When the lead selenide PbSe [P63/mmc] is calculated with DFT-r2SCAN, the atomic volume is 29.9 Å³ per atom. Measurements on PbSe (Fm-3m) find a volume of 28.71 Å³/atom (diffraction).

We ran DFT-r2SCAN on intermetallic CdMg2Cu2 [I4/mmm] and found that its atomic volume is 18.2 Å³ per atom.

When the tantalum aluminum silicide Ta6AlSi [Pm-3] is calculated with BEEF-vdW, the atomic volume is 17.2 Å³ per atom.

We ran PET-OMat-S (machine-learned potential) on the beryllium cadmium telluride BeCd3Te4 [I-42m] and found that its atomic volume is 32.3 Å³ per atom.

When GaB4As5 [Cm] is calculated with DFT-r2SCAN, the atomic volume is 15.3 Å³ per atom.

When the magnesium selenide MgSe [P42/mnm] (-0.8% biaxial strain parallel to (100)) is calculated with DFT-PBEsol, the atomic volume is 27.2 Å³ per atom.

When intermetallic BaSr2CaZn [P4/mmm] is calculated with DFT-PBEsol, the atomic volume is 45.2 Å³ per atom.

When La2Ni2AsP [P-6m2] is calculated with MACE-MPA-0 (machine-learned potential), the atomic volume is 20.0 Å³ per atom.

When RhNiCuAl3 [Amm2] is calculated with SG4, the atomic volume is 13.0 Å³ per atom.

We ran DFT-PBEsol on intermetallic YTi2Al6 [P6/mmm] and found that its atomic volume is 17.3 Å³ per atom.

We ran AM05 on SrCaNBr [R-3m] and found that its atomic volume is 22.1 Å³ per atom.

When B2CTe [I-42d] is calculated with PET-OMat-S (machine-learned potential), the atomic volume is 11.6 Å³ per atom.